Calculated properties

Calculations on an ultrathin sheet of MoTe₄W (space group No. 51) (1-layer slab) with rSCAN yield an electron affinity of 3.77 eV.
With HSE06@PBE, we obtain for a cubic strontium fluoride(111) slab (16.6 Å thick film) an electron affinity of 1.04 eV.
Calculations on the (0001) surface of geikielite (MgTiO3) (space group R-3) (4.7 Å film) with HSEsol yield an electron affinity of 1.58 eV.
With DFT (PBEsol), we obtain for the (100) surface of NbPO5 (space group P4/nmm) (12.9 Å film) an electron affinity of 5.40 eV.
Calculations on the (11-20) surface of SnCSi (space group P3m1) (3.6 Å film) with hybrid DFT (HSE06) yield an electron affinity of 3.78 eV.
Calculations on a wurtzite cadmium sulphide(10-10) slab (space group No. 186) (7.2 Å thick film) with PBE0@PBE yield an electron affinity of 3.72 eV. In the lab, CdS (P63mc) shows an electron affinity of 4.5 eV (n-type).
Calculations on a diamond cubic silicon(001) slab (space group No. 227) (H-terminated 5.5 Å slab) with DFT (PBE) yield an electron affinity of 3.38 eV.
With TPSS, we obtain for an AlBN₂(010) slab (space group No. 26) (20.1 Å thick film) an electron affinity of 3.04 eV.
Calculations on the (11-20) surface of Ga3AlN4 (space group P3m1) (4.8 Å film) with HSE06@PBE yield an electron affinity of 3.84 eV.
With hybrid DFT (HSE06), we obtain for a neutral hafnium vacancy defect (next to 1 S and 5 Se) in a sheet of HfSSe (cell size N_atoms = 27) (remark: doubtful) an electron affinity of 4.53 eV.
Calculations on an AuCsO(100) slab (space group No. 63) (8.7 Å thick film) with HSE06@PBE yield an electron affinity of 1.66 eV.
Calculations on an AsGaInSb(11-20) slab (space group No. 156) (6.4 Å thick film) with DFT (PBEsol) yield an electron affinity of 4.57 eV.
Calculations on an A-type lutetia(0001) slab (17.3 Å thick film) with DFT (PBEsol) yield an electron affinity of 2.92 eV. Measurements on Lu2O3 (Ia-3) find an electron affinity of 2 eV.
With DFT-LDA, we obtain for an Al₂CS(11-20) slab (space group No. 160) (13.8 Å thick film) an electron affinity of 4.17 eV.
Calculations on an Al₂AsBP₂(100) slab (space group No. 44) (5.5 Å thick film) with DFT (PBEsol) yield an electron affinity of 5.23 eV.
With PBE+D3(BJ), we obtain for an AsIn₃PSb(010) slab (space group No. 44) (6.6 Å thick film) an electron affinity of 4.45 eV.
Calculations on the (11-20) surface of SrCdSnH2 (space group P3m1) (14.2 Å film) with RPBE yield an electron affinity of 3.33 eV.
With revPBE+D3(BJ), we obtain for a theta-aluminum oxide(100) slab (22.9 Å thick film) an electron affinity of 2.35 eV. When Al2O3 (phase not stated) is measured, the electron affinity is 1 eV.
With hybrid DFT (HSE06), we obtain for an In₂NP(11-20) slab (space group No. 156) (7.8 Å thick film) an electron affinity of 4.43 eV.
With PBE+D3, we obtain for an ultrathin sheet of Sb₄Se₃Te₃ (space group No. 12) (1-layer slab) an electron affinity of 4.29 eV.
With DFT (PBEsol), we obtain for a CdHgTe₃Zn(010) slab (space group No. 44) (6.7 Å thick film) an electron affinity of 3.83 eV.
Calculations on an O₄SiSn(100) slab (space group No. 82) (10.5 Å thick film) with PBE+D3(BJ) yield an electron affinity of 5.52 eV.
Calculations on a sheet of WS2 (space group P63/mmc) (2 layers) with hybrid DFT (HSE06) yield an electron affinity of 3.72 eV. In the lab, WS2 (R3m) shows an electron affinity of 3.62 eV (film, 1 layer, inverse photoemission with UPS).
Calculations on the (001) surface of HfZrO₄ (HZO) (space group No. 4) (10.5 Å thick film) with AM05 yield an electron affinity of 0.72 eV.
With DFT (PBEsol), we obtain for a HgK₂O₂(100) slab (space group No. 139) (7.8 Å thick film) an electron affinity of 1.46 eV.
Calculations on the (110) surface of 3C-SiC (space group F-43m) (9.3 Å film, hydrogen-capped) with DFT-LDA yield an electron affinity of 3.28 eV.
Calculations on a PtSiTi(110) slab (space group No. 216) (10.4 Å thick film) with SCAN yield an electron affinity of 4.19 eV.
With hybrid DFT (HSE06), we obtain for molybdenum on the iridium site in a sheet of Cl₆CoIr (1/4 substitution) an electron affinity of 5.22 eV.
With DFT (r2SCAN), we obtain for a GaInP₂(11-20) slab (space group No. 156) (6.0 Å thick film) an electron affinity of 4.39 eV.
With DFT (PBEsol), we obtain for Pb substituting for In in a sheet of InGaSe2 (1 in 8) (remark: doubtful) an electron affinity of 4.45 eV.
Calculations on a GeO₄Si(110) slab (space group No. 20) (5.1 Å thick film) with DFT-LDA yield an electron affinity of 4.81 eV.
With HSE06@PBE, we obtain for an ultrathin sheet of SeTeW (space group No. 164) (1-layer slab) (remark: doubtful) an electron affinity of 3.57 eV.